Calculations on MgHg<sub>3</sub>Te<sub>4</sub> (P3m1, #156) with TM (remark: doubtful: the gap is so narrow that the bands may be crossed or inverted) yield a computed minimum direct energy gap of 0.053 eV.
With HSE12, we obtain for Sc<sub>2</sub>Se<sub>2</sub>Te (Immm, #71) (+1.5% biaxial strain in the (100) plane) a computed minimum direct energy gap of 2.398 eV.
With GGA-PBEsol, we obtain for BeCd<sub>4</sub>SeTe<sub>4</sub> (Imm2, #44) a computed minimum direct energy gap of 0.769 eV.
With WC, we obtain for KLiS (P4/nmm) (on the lattice of RbLiS) a computed minimum direct energy gap of 2.789 eV.
With HSE, we obtain for monoclinic HfO<sub>2</sub> (P2<sub>1</sub>/c, #14) (-2.4% uniaxial strain along [100]) a computed minimum direct energy gap of 5.848 eV. When unstrained HfO2 (monoclinic, P21/c) is measured, the smallest direct gap is 5.61 eV (powder, 300 K, diffuse reflectance).
With PBE0, we obtain for Be<sub>3</sub>Cd<sub>3</sub>S<sub>5</sub>Se (P3m1, #156) a computed minimum direct energy gap of 3.092 eV.
Calculations on B2NP (P3m1) (at 4 GPa) with revM11 yield a computed minimum direct energy gap of 6.698 eV.
Calculations on Cs<sub>2</sub>GeCl<sub>5</sub>Br (I4mm, #107) (+1.6% uniaxial strain along [110], other dimensions held) with HSE yield a computed minimum direct energy gap of 3.238 eV.
Calculations on Zn<sub>2</sub>C<sub>3</sub> (C2/m, #12) with CAM-B3LYP (remark: doubtful) yield a computed minimum direct energy gap of 4.647 eV.
With HSE, we obtain for Ruddlesden–Popper Sr<sub>4</sub>Ti<sub>3</sub>O<sub>10</sub> (+0.5% biaxial strain in the (001) plane) a computed minimum direct energy gap of 3.657 eV.
With DD-RSH-CAM, we obtain for Pb<sub>3</sub>SrNb<sub>2</sub>O<sub>9</sub> (P-3m1, #164) a computed minimum direct energy gap of 4.848 eV.
With r²SCAN, we obtain for KNaNb<sub>2</sub>O<sub>6</sub> (Pm, #6) (-2.25% biaxial strain in the (001) plane) a computed minimum direct energy gap of 3.260 eV.
With HSE, we obtain for Pb<sub>4</sub>HgSSe<sub>4</sub> (R3m, #160) a computed minimum direct energy gap of 1.299 eV.
With HSE, we obtain for hexagonal ZnS (+1.2% uniaxial strain along [11-20]) a computed minimum direct energy gap of 3.261 eV. As measured, unstrained ZnS (2H, P63mc) has a band gap of 3.91 eV (2 K, gap at Gamma).
With PBE0, we obtain for CdZn<sub>3</sub>Te<sub>4</sub> (R3m, #160) a computed minimum direct energy gap of 2.573 eV.
Calculations on CaAgCl3 (P-31m) with HSE yield a computed minimum direct energy gap of 4.854 eV.
Calculations on InAl3AsSb3 (R3m) with HSE yield a computed minimum direct energy gap of 1.052 eV and a reciprocal of the direction-averaged inverse hole effective mass of 0.176 m_e.
Calculations on CdHg<sub>3</sub>ZnS<sub>5</sub> (R3m, #160) with HSE yield a computed minimum direct energy gap of 0.919 eV and a reciprocal of the direction-averaged inverse hole effective mass of 0.266 m_e.
Calculations on SnGeSeTe (R3m) (at 1.5 GPa) with DD-r2SCANH yield a computed minimum direct energy gap of 0.512 eV.
Calculations on ThNF (R-3m, #166) (+2.25% biaxial strain in the (0001) plane) with GGA-PBEsol yield a computed minimum direct energy gap of 2.233 eV. As measured, unstrained ThNF (R-3m) has a band gap of 3.0 eV (approximate experimental value).
With BEEF-vdW, we obtain for SbNO (Cc, #9) (+1% biaxial strain in the (001) plane) a computed minimum direct energy gap of 1.535 eV.
Calculations on Ca<sub>2</sub>Bi<sub>2</sub>O<sub>7</sub> (C2/m, #12) with HSE yield a computed minimum direct energy gap of 2.683 eV.
With evGW@r2SCAN, we obtain for BeCd2Te3 (P3m1) a computed minimum direct energy gap of 2.335 eV.
Calculations on α-cristobalite SiO2 (P41212) (+2% biaxial strain in the (110) plane, other dimensions held) with DD-r2SCANH yield a computed minimum direct energy gap of 10.46 eV. Measurements on unstrained SiO2 (P42/mnm) find an optical gap of 8.75 eV (single crystal, 290 K, optical absorption threshold).
Calculations on half-Heusler ScPdSb (+0.5% biaxial strain in the (001) plane) with SCAN yield a computed minimum direct energy gap of 1.204 eV.
Calculations on HgGaAlSeTe<sub>3</sub> (P1, #1) with HSEsol yield a computed minimum direct energy gap of 1.900 eV, a reciprocal of the direction-averaged inverse hole effective mass of 0.283 m_e, an isotropic shear modulus μ (Hill approximation) of 19.69 GPa, an E<sub>VRH</sub> of 49.44 GPa, a Poisson's ratio (Hill) of 0.256 and a longitudinal acoustic velocity (polycrystalline average) of 3.157 km/s.
With HISS, we obtain for Zn2Cd2Se3Te (Pm) a computed minimum direct energy gap of 1.451 eV.
With HSE, we obtain for CaPbSn<sub>2</sub>Te<sub>4</sub> (P2/m, #10) a computed minimum direct energy gap of 0.894 eV.
Calculations on InGaAs<sub>2</sub> (I-42d, #122) with HSE yield a computed minimum direct energy gap of 0.770 eV. Experimentally, Ga0.5In0.5As (alloy, F-43m) has a band gap of 0.72 eV (polycrystal, 300 K, direct, n = 5e16 to 2.5e18 cm-3, photoconductivity).
With HISS, we obtain for delafossite CuInO2 (R-3m) (+1.2% shear strain between [11-20] and [1-100]) a computed minimum direct energy gap of 3.685 eV, an energy relative to the unstrained structure of 0.382 meV per atom and a shear stress of 0.755 GPa.
Calculations on half-Heusler TiPdGe with HSE yield a computed minimum direct energy gap of 2.043 eV, a reciprocal of the direction-averaged inverse hole effective mass of 0.708 m_e, an isotropic shear modulus μ (Hill approximation) of 56.71 GPa, an E<sub>VRH</sub> of 151.3 GPa, an elastic modulus C<sub>11</sub> of 195.0 GPa and an elastic modulus C<sub>12</sub> of 130.5 GPa.
With HSE03, we obtain for Cu<sub>2</sub>CaGeTe<sub>4</sub> (I-42m, #121) a computed minimum direct energy gap of 1.420 eV.